orthorhombic CdZn₄SSe₄ (Imm2) by HSE06@PBE → calculated direct band gap 2.048 eV
triclinic Mg₃Zn₅Se₆Te₂ (P1) by PET-OMat-S+D3(BJ) (machine-learned potential) → Hill shear modulus 19.30 GPa, aggregate Young's modulus Y (VRH) 51.49 GPa, highest Gamma-point phonon wavenumber of the calculated cell 318.0 cm-1, mixing energy relative to Zn₄Se₃Te and Mg₄Se₃Te in the Cm structure 10.74 meV per atom, Hill-averaged Poisson ratio 0.334, longitudinal wave velocity of the polycrystalline aggregate 4.091 km s⁻¹
In8I5Cl3, sheet by PBE → E_form -0.6 eV per atom
orthorhombic TiMoSi₂ (Pmn2₁), zirconium atom occupying a titanium lattice site (Zr_Ti), 25% Zr doping by LDA → density of states within about 0.4 eV of the Fermi energy 0.573 states/eV per atom
tetragonal Sc₂Ni₂In (P4/mbm), (1 0 0) facet, 3.5 Å slab by PBEsol → calculated E_gap 0.0 eV
delafossite copper(I) aluminate (R3̄m) by MACE-MPA-0 (machine-learned potential) → highest Gamma-point phonon wavenumber of the calculated cell 722.4 cm-1
AlCu (P4/mmm), neutral Cu vacancy, 32-atom cell, Al-rich by PET-MAD-S 1.6 (machine-learned potential) (remark: doubtful: it relaxed to a cell whose proportions differ from the given one's by over 8%) → energy of formation -0.2 eV
orthorhombic Cs₂Se₃ (Cmc2₁), (1 0 0) facet, 8.1 Å slab by PBE → mean nearest-neighbor separation 2.873 Å, distance between the top and bottom atomic planes of the slab 7.420 Å, smallest interatomic separation 2.377 Å
orthorhombic NiPdSi₂ (Pmn2₁), (1 0 0) facet, 10.2 Å slab by PBEsol → workfunction 4.8 eV
monoclinic MgAl₅ (C2/m) by PBE+D3 → density of states within about 0.2 eV of the Fermi energy 0.369 states/eV per atom
MoSeTe (P63mc), sheet, 1 layer by optB86b-vdW (remark: doubtful: it includes the strain energy of another functional's geometry) → E_form -0.4 eV per atom
cubic Mo₃Ir (Pm3̄n), nickel atom occupying an iridium lattice site (Ni_Ir), 1-in-8 replacement by rSCAN → density of states within about 0.4 eV of the Fermi energy 1.026 states/eV per atom
beta-Ge3N4 (P63/m) by PBEsol → calculated direct band gap 2.088 eV
tetragonal CdSiBi₂ (I4̄2d), (1 1 0) facet, 11.5 Å slab by r²SCAN → electron affinity (EA) 4.1 eV
hexagonal molybdenum(IV) telluride, freestanding sheet, 1 layer thick by HSE06@PBE → electron affinity (EA) 3.3 eV; vs experiment: MoTe2 (P63/mmc): electron affinity 4.14 eV (film, 5.6 nm, UPS valence edge combined with the Tauc gap)
orthorhombic zirconium mononitride (Cmcm), carbon atom occupying a nitrogen lattice site (C_N), 25% C doping, -1.5% biaxial strain in the (112̄0) plane by PBEsol → density of states within about 0.4 eV of the Fermi energy 0.261 states/eV per atom
B1 magnesium sulphide, (0 0 1) facet, 10.4 Å slab by LDA (remark: doubtful: it includes the strain energy of another functional's geometry) → surface energy σ 0.7 J/m²
triclinic Si₂GeN₄ (P1), indium atom occupying a germanium lattice site (In_Ge) (site 2 of 4), 1-in-4 replacement by r²SCAN (remark: doubtful: it includes the strain energy of another functional's geometry) → substitution energy 3.4 eV
alpha-cristobalite silicon dioxide, (1 0 0) facet, 7.4 Å slab by PBE → surface energy σ 0.5 J/m²; vs experiment: SiO2 (phase not stated): mean surface energy 0.307 J/m² (silica)
D022 niobium trialuminide, manganese atom occupying a niobium lattice site (Mn_Nb), 20% Mn doping by PBEsol → length of lattice vector a 3.814 Å, unit-cell parameter c 8.449 Å, mean distance between the dopant and its 12 nearest neighbours 2.759 Å, relative change in volume per atom -1.870 %
cubic potassium hexafluoropalladate(IV) (Fm3̄m) by PBEsol → crystal density 3.541 g/cm3, mean nearest-neighbor separation 2.144 Å, length of lattice vector a 8.243 Å, mean nearest-neighbour (NN) distance of potassium for a coordination number of 12 2.918 Å
rhombohedral InAlPAs (R3m), (112̄0) facet, 8.2 Å slab by SevenNet-0 (machine-learned potential) → surface energy σ 0.6 J/m²
monoclinic ordered Hf₀.₅Ti₀.₅Si (P2₁/m), (1 1 0) facet, 12.0 Å slab by PW91 → workfunction 3.1 eV
tetragonal K₂MgCl₄ (I4/mmm), (1 0 0) facet, 4.9 Å slab by PBEsol → mean nearest-neighbor separation 2.617 Å, distance between the top and bottom atomic planes of the slab 3.276 Å, smallest interatomic separation 2.396 Å
cubic Li₃NbS₄ (P4̄3m), gallium atom occupying a lithium lattice site (Ga_Li), 4.17% Ga doping by HSE06@PBE (remark: doubtful) → calculated largest spacing between adjacent energy levels near the Fermi level 2.107 eV
hexagonal Sc₆CdIn (P6̄m2), aluminum atom occupying an indium lattice site (Al_In), 1-in-6 replacement by PBEsol (remark: doubtful) → density of states within about 0.4 eV of the Fermi energy 1.340 states/eV per atom
Y3In3Al2N8 (Cm) by r²SCAN → volume 13 Å³/atom
monoclinic Ru₂GaP (P2₁), (1 0 0) facet, 4.8 Å slab by HSE06 (remark: doubtful: the step to a band edge, which was taken from another method's bands, may not hold here) → calculated direct band gap 0.429 eV
romarchite (stannous oxide), freestanding sheet, 1 layer thick by PBEsol → calculated E_gap 3.0 eV; vs experiment: SnO (P4/nmm): optical gap 4.2 eV (nanostructure, 1 layer, electron energy-loss onset)
orthorhombic WMo₂Si₆ (C222), aluminum atom occupying a silicon lattice site (Al_Si) (next to 2 Mo, 5 Si and 3 W), 4.17% Al doping by PBEsol → calculated E_LUMO − E_HOMO 0.000 eV
magnesia by PBE → static dielectric constant κ 11; vs experiment: static permittivity 9.8 (bulk)
bct indium metal by PBE → density of states within about 0.4 eV of the Fermi energy 0.490 states/eV per atom